First-principles data

formula & space group & case & method & remark & result & experiment \\
\hline
Al$_{3}$PAs$_{2}$ & Imm2, No. 44 & - & PET-OMat-S (machine-learned potential) & - & elastic Debye temperature 420.5 K & - \\
AlLaSn & I4/mmm, No. 139 & - & WC & doubtful: the average over energy may be far from the value at the Fermi level itself, and can even change the other way & density of states within about 0.2 eV of the Fermi level 0.644 states/eV per atom & - \\
Pt$_{2}$CuZn & Cmmm, No. 65 & - & GGA-PBEsol & - & volume 13.6 Å³ per atom & - \\
BaHfN$_{2}$O$_{8}$ & C2/m, No. 12 & - & SevenNet-0+D3(BJ) (machine-learned potential) & - & formation energy -1.48 eV per atom & - \\
CaRh2O6 & P-31m & - & TASK & - & net magnetic moment 0.44 μB per atom & - \\
Mg2Zn4S3Te3 & P3m1 & - & GGA-PBEsol & - & elastic Debye temperature 244.7 K & - \\
CuInAl$_{4}$O$_{8}$ & F$\bar{4}$3m, No. 216 & - & GGA-PBEsol & - & volume 9.9 Å³ per atom & - \\
Cd$_{4}$S$_{3}$O & P$\bar{4}$3m, No. 215 & - & r²SCAN & - & volume 22.9 Å³ per atom & - \\
Ba5SrTe2Se4 & C2/m & - & HSE & - & mean distance from the Te site to its 6 nearest neighbours 3.466 Å & - \\
BaNb$_{2}$O$_{6}$ (barium metaniobate) & C2/m, No. 12 & - & HSE & - & theoretical band gap 5.00 eV & BaNb2O6 (C2221): band gap = 3.84 eV (powder, diffuse reflectance) \\
HfV2SiC4 & P3m1 & on the lattice of HfCr2SiC4 & GGA-PBEsol & - & theoretical band gap 0.00 eV & - \\
In$_{5}$GaSe$_{3}$S$_{3}$ & P3m1, No. 156 & - & HSE06+D3(BJ) & - & formation energy -0.65 eV per atom & - \\